When Pb₅SnTe₆ in P3̄m1 is calculated with PET-MAD-S 1.6 (machine-learned potential), the formation energy is -0.49 eV/atom.
When wurtzite GaN (+6.75% shear strain between [11-20] and [1-100]) is calculated with DFT-r2SCAN, the lowest optical phonon at the zone centre (negative if imaginary) is 138.6 cm⁻¹, the mean lattice thermal conductivity at 300 K is 208.1 W/(m K), the lattice thermal conductivity across the c axis at 300 K is 212.1 W/(m K), the lattice thermal conductivity along the c axis at 300 K is 200.0 W/(m K) and the mean lattice thermal conductivity at 300 K with a single isotope of each element is 283.7 W/(m K). In experiments on GaN (P63mc), the thermal conductivity is 2 W/(cm K) (single crystal, 1e+18 carriers per cm³, in the basal plane, 298 K, n-type, laser flash). In experiments on unstrained GaN (P63mc), the thermal conductivity is 200 W/(m K) (along c). In experiments on unstrained GaN (wurtzite, P63mc), the thermal conductivity is 2.2 W/(cm K) (300 K).
When Nb₂Mo₃ in R3̄m is calculated with DFT-HSE06, the volume is 16.3 Å³/atom.
When SrF₂ in Pnma is calculated with DFT-PBEsol, the bulk modulus is 71 GPa. Experiment gives SrF2 (Pnma) a bulk modulus of 74 GPa (powder, diamond-anvil X-ray diffraction).
When InN in F4̄3m is calculated with DFT-PBEsol, the volume is 15.4 Å³/atom. Experiment gives InN (P63mc) a volume of 15.39 Å³/atom (diffraction).
We ran DD-r2SCANH on SrPbF₆ in P312 (on the lattice of SrSnF6) and found that its calculated band gap is 9.18 eV.
We ran r2SCAN+D3(BJ) on Cs2LiSb in F-43m and found that its volume is 38.1 Å³/atom.
When SiP in R3m is calculated with HSE06+D3(BJ), the calculated band gap is 0.86 eV. Experiment gives SiP (Cmc21) a band gap of 1.71 eV.
We ran MS1 on SrSc2O4 in Ama2 and found that its mean electron effective mass is 0.55 m_e.
We ran DFT-r2SCAN on CsRbCa2Sb2 in P4mm (on the lattice of CsRbCa2Bi2) and found that its lowest optical phonon at the zone centre (negative if imaginary) is 41.38 cm⁻¹, its mean electronic relative permittivity is 5.455, its long-wavelength refractive index (mean over directions) is 2.336 and its birefringence (extraordinary less ordinary index) is -0.159.
When YAlO₃ perovskite (at 9 GPa) is calculated with DFT-HSE06, the calculated band gap is 7.43 eV.
We ran DFT-PBEsol on MgAuP in P4/nmm and found that its lowest optical phonon at the zone centre (negative if imaginary) is -105.7 cm⁻¹.
When CV2 in P-3m1 is calculated with GFN1-xTB (tight binding), the volume is 10.8 Å³/atom. As measured, CV2 (Pbcn) has a volume of 10.99 Å³/atom (diffraction).
We ran DFT (LDA) on YZrTe in P4/nmm and found that its calculated band gap is 0.00 eV.
We ran r2SCAN+rVV10 on TiWSe₂Te₂ in P6̄m2 (on the lattice of NbWSe2Te2) and found that its mean distance to the nearest neighbour is 2.650 Å and its mean distance from the Ti site to its 6 nearest neighbours is 2.734 Å.
We ran DFT-PBEsol on MnPd₂ in C2/m (remark: not the ground state) and found that its longitudinal speed of sound in a polycrystal is 4.948 km/s, its transverse speed of sound in a polycrystal is 2.485 km/s and its elastic Debye temperature is 341.0 K.
We ran DFT (LDA) on Ca₃InO in Pm3̄m and found that its volume is 21.3 Å³/atom.
We ran DFT (LDA) on 2H-YCuO2 in P63/mmc (at 5 GPa) and found that its volume is 14.1 Å³/atom.
When TiWRu₆ in P4/mmm is calculated with DFT-PBEsol, the density is 12.55 g/cm³, the mean distance to the nearest neighbour is 2.686 Å, the lattice constant a is 3.822 Å, the lattice constant c is 7.594 Å and the mean distance from the W site to its 12 nearest neighbours is 2.688 Å.
When FeSi-type RuSi in P2₁3 is calculated with DFT-HSE06, the calculated smallest direct gap is 0.944 eV. In the lab, RuSi (P213) shows a band gap of 0.26 eV (electrical transport).
When Rb₂Ag₂ThO₄ in C2/m (on the lattice of Rb2Na2ThO4) is calculated with DFT-r2SCAN, the lowest optical phonon at the zone centre (negative if imaginary) is 51.15 cm⁻¹, the mean electronic relative permittivity is 4.050 and the long-wavelength refractive index (mean over directions) is 2.013.
We ran DFT-PBEsol on K₄CuP₂S₈ in P1̄ and found that its elastic Debye temperature is 203.1 K.
When Ti5Pd in Cmmm (+1% uniaxial strain along [100]) is calculated with DFT-HSE06, the volume is 16.5 Å³/atom.
When CuAg₃Br₄ in P4̄3m is calculated with PET-OMat-S (machine-learned potential), the transverse speed of sound in a polycrystal is 1.011 km/s and the elastic Debye temperature is 111.1 K.
We ran DFT-HSE06 on Li₂ZnSi in F4̄3m and found that its calculated band gap is 0.57 eV.
When Fe3PdB2 in Fmm2 is calculated with BEEF-vdW, the density of states within about 0.4 eV of the Fermi level is 0.604 states/eV per atom, the spin polarisation near the Fermi level is -36.39 % and the largest spin moment on one atom is 2.385 μB.
We ran DFT-r2SCAN on La2GaFeO6 in R-3 (remark: not the ground state) and found that its lattice constant a is 5.568 Å, its lattice constant c is 13.40 Å, its density is 6.914 g/cm³ and its mean distance to the nearest neighbour is 2.067 Å.
When GaCl in Cmcm (+1.6% uniaxial strain along [001]) is calculated with rVV10, the mean transverse strain is -0.957 %.
We ran optB88-vdW on Mo₄Cr in P1̄ and found that its density of states within about 0.4 eV of the Fermi level is 0.769 states/eV per atom.
When La₂Pt in I4/mcm (on the lattice of La2Ni) is calculated with HSEsol, the calculated band gap is 0.00 eV.
We ran DFT-r2SCAN on Cs6OTe2 in P-3m1 and found that its mean lattice thermal conductivity at 300 K is 0.320 W/(m K), its lattice thermal conductivity across the c axis at 300 K is 0.349 W/(m K), its lattice thermal conductivity along the c axis at 300 K is 0.262 W/(m K) and its mean lattice thermal conductivity at 300 K with a single isotope of each element is 0.320 W/(m K).
When GeO2 in Pnma is calculated with DFT-HSE06, the lowest optical phonon at the zone centre (negative if imaginary) is 62.09 cm⁻¹.